Computed values

According to PBEsol+DMFT, IrCo2Cu2Al in Imm2 has a largest long-lived d-shell local moment in the paramagnetic state of 0.913 μ_B, a maximum equal-time d-shell moment of 1.599 μ_B and a mass enhancement factor of 2.433.

At the r2SCAN+rVV10 level, Pt2Ni3Sn4 in P3m1 shows a formation energy per atom of -0.37 eV/atom.

At the mBJ level, Cd2Hg3S2Se3 in Cm (-3.6% biaxial strain in the (100) plane) shows a computed minimum direct energy gap of 0.795 eV.

According to SOGGA11, Mn2Li3Au3 in Pmmm (remark: not the ground state; doubtful: it relaxed to a cell whose proportions differ from the given one's by over 8%) has a DOS within ~0.2 eV of E_F of 0.548 states/eV per atom, a spin polarisation in the vicinity of the Fermi level of -52.06 % and a largest atomic spin magnetic moment of 3.822 μ_B.

At the BEEF-vdW level, famatinite-type In3GaAs4 in I-42m (+3% uniaxial strain along [001]) shows a volume per atom of 28.9 Å^3/atom.

According to DFT-LDA, Cr2Cu2SbS6 in C2/m (spins parallel) has a magnetic moment of 0.45 Bohr magnetons per atom.

At the GGA-PBEsol level, TaTiPt10 in Pmmm (lattice fixed to that of TaTiIr10) shows a computed band-gap energy of 0.00 eV.

According to AM05, LiRu3C in Pm-3m has a DOS within ~0.2 eV of E_F of 1.263 states/eV per atom.

At the PET-MAD-S 1.6 (machine-learned potential) level, germanium(II) telluride in P6_3/mmc shows a volume per atom of 27.0 Å^3/atom. When GeTe (Fm-3m) is measured, the volume is 27.16 Å³/atom (diffraction).

At the GGA-PBEsol level, RuRh2In3 in I4/mmm (biaxial ε_∥ = +2.25%, (001) plane) shows a volume per atom of 16.5 Å^3/atom.

At the mBJ level, Ti4Co3IrP4 in P-43m (lattice fixed to that of Ti4Co3IrAs4) shows an optical absorption threshold at 10 per micron of 1.928 eV, a power reflection coefficient at 589 nm of 56.03 %, a real part of the complex refractive index at 589 nm of 6.638, a 589 nm extinction coefficient of 1.428, a real part of the complex refractive index at 193 nm of 1.726 and a 193 nm extinction coefficient of 2.175.

At the GGA-PBEsol level, MgCdZn4Te6 in P3m1 shows a volume per atom of 29.8 Å^3/atom.

According to PET-OMAD-S (machine-learned potential), Ga8B4AsPSb10 in Cm has a formation energy per atom of 0.12 eV/atom.

At the PBEsol+DMFT level, CaPdS2O in Cmcm shows a largest long-lived d-shell local moment in the paramagnetic state of 0.191 μ_B, a maximum equal-time d-shell moment of 0.964 μ_B and a mass enhancement factor of 1.174.

According to GGA-PBEsol, Ti4CoNiAl5 in Pm has a DOS within ~0.4 eV of E_F of 0.615 states/eV per atom.

According to r2SCAN+rVV10, Ba2TaO4 in I4/mmm (uniaxial strain ε = +1.6% along [001]) has a volume per atom of 16.0 Å^3/atom.